{"compound": "hexagonal KAgF2 (potassium silver fluoride)", "space_group": "P63/mmc, #194", "system": "+1.5% equibiaxial strain in (11-20)", "method": "DD-PBE0", "computed direct band gap [eV]": 6.349}
{"compound": "cubic Hf-Pt compound HfPt3", "space_group": "Pm-3m, #221", "system": "lattice fixed to that of TiPt3", "method": "DFT-r2SCAN", "room-temperature resistivity [μΩ cm]": 5.8}
{"compound": "orthorhombic GeSe", "system": "uniaxial strain ε = +0.5% along [010]", "method": "DFT (LDA)", "remark": "without LO-TO splitting", "maximum zone-center phonon frequency (no LO-TO splitting) [cm⁻¹]": 217, "experiment": "unstrained GeSe (gamma, hexagonal layered, P63mc): highest zone-centre phonon = 269 cm⁻¹ (Raman spectroscopy)"}
{"compound": "tetragonal Mn-Re-Rh-Al compound MnReRh4Al6", "space_group": "I4/mmm, #139", "method": "DFT-PBEsol", "bulk modulus K [GPa]": 200}
{"compound": "rhombohedral RbAcSeTe", "space_group": "R3m, #160", "method": "DFT-PBEsol", "second-order elastic constant C33 [GPa]": 39.94, "second-order elastic constant C44 [GPa]": 16.78, "isotropic Poisson ratio (VRH)": 0.262, "isotropic aggregate VP [km/s]": 2.966, "transverse acoustic velocity vT in polycrystalline form [km/s]": 1.684, "θD from elastic constants [K]": 165.0}
{"compound": "monoclinic Cs2OsO2Br4", "space_group": "C2/m, #12", "method": "DFT-r2SCAN", "remark": "without LO-TO splitting", "maximum zone-center phonon frequency (no LO-TO splitting) [cm⁻¹]": 954}
{"compound": "tetragonal Al4NP2As", "space_group": "P-4m2, #115", "method": "DFT (LDA)", "remark": "doubtful: it includes the strain energy of another functional's geometry", "ΔHf [eV per atom]": -0.64}
{"compound": "monoclinic SnGeSeTe", "space_group": "P21/m, #11", "method": "r²SCAN+rVV10", "lowest optical-branch frequency at the BZ center (negative for an imaginary mode) [cm⁻¹]": 29.67}
{"compound": "monoclinic BaRuCdH6 (barium ruthenium cadmium hydride)", "space_group": "Cm, #8", "method": "MVS", "computed bandgap [eV]": 1.22}
{"compound": "LaPtNAs", "space_group": "P4/nmm", "method": "DFT (LDA)", "DOS near EF (about ±0.2 eV) [states/eV per atom]": 0.440}
{"compound": "orthorhombic SiTe", "space_group": "Cmc21, #36", "system": "ε_biax = -3% in the (010) plane, all other strains zero", "method": "evGW@r²SCAN", "computed bandgap [eV]": 1.07, "experiment": "unstrained SiTe (amorphous): optical gap = 1.24 eV (mobility edge to mobility edge transition, pump-probe reflectivity)"}
{"compound": "LiNbO3-type LiTaO3", "system": "+0.8% equibiaxial strain in (10-10)", "method": "DFT-PBEsol", "average volume per atom [A^3/atom]": 10.6, "experiment": "unstrained LiTaO3 (R3c): volume = 10.56 Å³/atom (diffraction)"}
{"compound": "rhombohedral YZnAsO", "space_group": "R-3m, #166", "system": "lattice fixed to that of YZnPO", "method": "DFT-HSE06", "computed direct band gap [eV]": 1.640, "experiment": "unstrained YZnAsO (P4/nmm): band gap = 1.9 eV (optical)"}
{"compound": "GaAlNP", "space_group": "R3m", "system": "+0.5% biaxial strain in the (0001) plane", "method": "DFT-r2SCAN", "ε⊥ (normal to the (0001) plane) [%]": -0.216}
{"compound": "tetragonal LiCu2SbS4", "space_group": "I-42m, #121", "method": "DFT-r2SCAN", "lowest optical-branch frequency at the BZ center (negative for an imaginary mode) [cm⁻¹]": 76.67}
{"compound": "hexagonal Cu-Zn-Ga compound CuZn2Ga", "space_group": "P63/mmc, #194", "method": "DFT-HSE06", "DOS near EF (about ±0.2 eV) [states/eV per atom]": 0.256}
{"compound": "cinnabar CdTe", "space_group": "P3121, #152", "system": "+1.2% equibiaxial strain in (10-10)", "method": "r²SCANh", "computed direct band gap [eV]": 1.260, "experiment": "unstrained CdTe (zinc blende, F-43m): band gap = 1.5 eV"}
{"compound": "tetragonal Mg4ZnO5 (magnesium zinc oxide)", "space_group": "I4/m, #87", "method": "DFT-PBEsol", "lowest optical-branch frequency at the BZ center (negative for an imaginary mode) [cm⁻¹]": 192.5, "direction-averaged optical dielectric constant": 3.618, "mean long-wavelength refractive index": 1.902, "extraordinary minus ordinary refractive index": 0.020}
{"compound": "trigonal Ca-Au-Ag-Zn compound CaAu2AgZn2", "space_group": "P-3m1, #164", "method": "DFT-HSE06", "remark": "without LO-TO splitting", "maximum zone-center phonon frequency (no LO-TO splitting) [cm⁻¹]": 186}
{"compound": "tetragonal Ta-V-Ru compound TaVRu2", "space_group": "P4/mmm, #123", "method": "DFT-r2SCAN", "average volume per atom [A^3/atom]": 14.6}
{"compound": "hexagonal SnFe3Ge2 (tin iron germanide)", "space_group": "P6/mmm, #191", "method": "DFT-PBEsol", "average volume per atom [A^3/atom]": 14.6}
{"compound": "triclinic ZnGaAlSeTe3", "space_group": "P1, #1", "system": "lattice fixed to that of ZnInAlSeTe3", "method": "DFT-r2SCAN", "lowest optical-branch frequency at the BZ center (negative for an imaginary mode) [cm⁻¹]": 64.51}
{"compound": "orthorhombic W-Al-Ni compound W2AlNi", "space_group": "Pmm2, #25", "method": "DFT-PBEsol", "average volume per atom [A^3/atom]": 14.1}
{"compound": "orthorhombic CsNO3", "space_group": "Pmmn, #59", "system": "+2% equibiaxial strain in (100)", "method": "DFT-r2SCAN", "average volume per atom [A^3/atom]": 18.0, "experiment": "unstrained CsNO3 (P31): volume = 18.00 Å³/atom (diffraction)"}